| Compound | Symmetry | System | Functional | Remark | Result | expt. |
|---|---|---|---|---|---|---|
| RuCoNiGe$_{6}$ | P3m1, trigonal | - | GGA-PBE | - | average volume per atom 16 Å^3/atom | - |
| Mg$_{7}$ZnO$_{8}$ | P2/m, monoclinic | (010) biaxial strain, ε = +3% | GGA-PBE | without LO-TO splitting | top zone-centre optical mode 613 cm⁻¹ | - |
| Ag$_{2}$Ga$_{2}$SSe$_{3}$ | P3m1, trigonal | keeping the In$_{2}$Ga$_{2}$SSe$_{3}$ lattice | PBE+D3(BJ) | doubtful | density of states at the Fermi energy 0.750 states/eV per atom | - |
| Os$_{3}$NiSb$_{3}$As$_{5}$ | Pm, monoclinic | (001) biaxial strain, ε = -2% | PET-OMat-S (machine-learned potential) | - | elastic strain energy 12.94 meV/atom; average in-plane stress (σ$_{xx}$ + σ$_{yy}$)/2 (tensile > 0) -5.746 GPa | - |
| GaAlPAs | Pmm2, orthorhombic | - | GGA-PBEsol | - | average volume per atom 22 Å^3/atom | - |
| Mo$_{4}$SeTe$_{7}$ | P3m1, trigonal | -0.5% uniaxial strain parallel to [1$\bar{1}$00] | rev-vdW-DF2 | - | mean lateral strain ε$_{lat}$ 0.096 % | - |
| Ni4NbZrSi4 | Cmmm | - | MACE-MPA-0 (machine-learned potential) | - | average volume per atom 13 Å^3/atom | - |
| Sr$_{2}$ZrSnO$_{6}$ | P4mm, tetragonal | - | MACE-MPA-0 (machine-learned potential) | - | average volume per atom 14 Å^3/atom | - |
| Ca$_{2}$AsCl | P3m1, trigonal | - | DFT-LDA | - | lowest optical phonon frequency at Γ (imaginary shown as negative) 98.57 cm⁻¹ | - |
| Na$_{2}$NiO$_{2}$ | I4/mmm, tetragonal | - | r²SCAN0 | - | largest local spin magnetic moment μ$_{spin}$ 1.549 μB | - |
| MgHgSe$_{2}$ | R3m, rhombohedral | - | GW (G₀W₀@PBE) | - | calculated E$_{g}$ 0.9 eV | - |
| SiSnGe$_{2}$O$_{8}$ | Cmmm, orthorhombic | - | SevenNet-0 (machine-learned potential) | - | ΔE$_{f}$ -1.9 eV per atom | - |
| W$_{3}$Nb$_{2}$ | C2/m, monoclinic | - | TPSS | - | density of states within about 0.2 eV of the Fermi energy 0.479 states/eV per atom | - |
| Ba$_{2}$ZnTeO$_{6}$ | Fm$\bar{3}$m, cubic | - | GGA-PBE | - | calculated E$_{g}$ 0.6 eV | Ba2ZnTeO6 (12-layer polytype, R-3m): band gap 3.52 eV (powder, UV-visible absorption) |
| 1T-SnSSe | - | (0001) biaxial strain, ε = -0.75% | DFT-LDA | - | elastic strain energy 1.203 meV/atom; average in-plane stress (σ$_{xx}$ + σ$_{yy}$)/2 (tensile > 0) -1.045 GPa | - |
| AuCuBi | P4/nmm, tetragonal | - | GGA-PBE | doubtful: it includes the strain energy of another functional's geometry | ΔE$_{f}$ 0.1 eV per atom | - |